First-principles data

r2SCAN gives BiCuOSe in P4/nmm a volume per atom of 17.3 A^3/atom. When BaCO3 (Pnma) is measured, the volume is 15.23 Å³/atom (298 K, diffraction). r2SCAN predicts that monoclinic barium carbonate has a volume per atom of 15.7 A^3/atom. When RbYbS2 (R-3m) is measured, the volume is 26.11 Å³/atom (293 K, diffraction). r2SCAN+rVV10 gives rhombohedral RbYbS2 in R-3m a volume per atom of 26.3 A^3/atom. r2SCAN predicts that monoclinic BaBr2·2H2O in C2/c has a volume per atom of 16.1 A^3/atom. r2SCAN gives monoclinic In2F3 in C2/m a volume per atom of 18.0 A^3/atom. Experiment gives Li2ZnGeS4 (Pc) a volume of 19.84 Å³/atom (296 K, diffraction). r2SCAN gives monoclinic Li2ZnGeS4 in Pc a volume per atom of 20.1 A^3/atom. r2SCAN gives Co2P-type MnFeP a volume per atom of 11.6 A^3/atom. r2SCAN gives monoclinic NaScAs2O7 in C2 a volume per atom of 13.1 A^3/atom. In the lab, WC (P-6m2) shows a volume of 10.32 Å³/atom (diffraction). r2SCAN predicts that α-tungsten monocarbide has a volume per atom of 10.4 A^3/atom. Measurements on CrBr3 (R-3) find a volume of 25.74 Å³/atom (diffraction). r2SCAN+U+rVV10 predicts that CrBr3 in R-3 has a volume per atom of 26.6 A^3/atom. r2SCAN predicts that orthorhombic CuScTiS4 in Imma has a volume per atom of 18.9 A^3/atom. r2SCAN gives rhombohedral ordered Mg0.8Hg0.2S in R3m a volume per atom of 23.3 A^3/atom.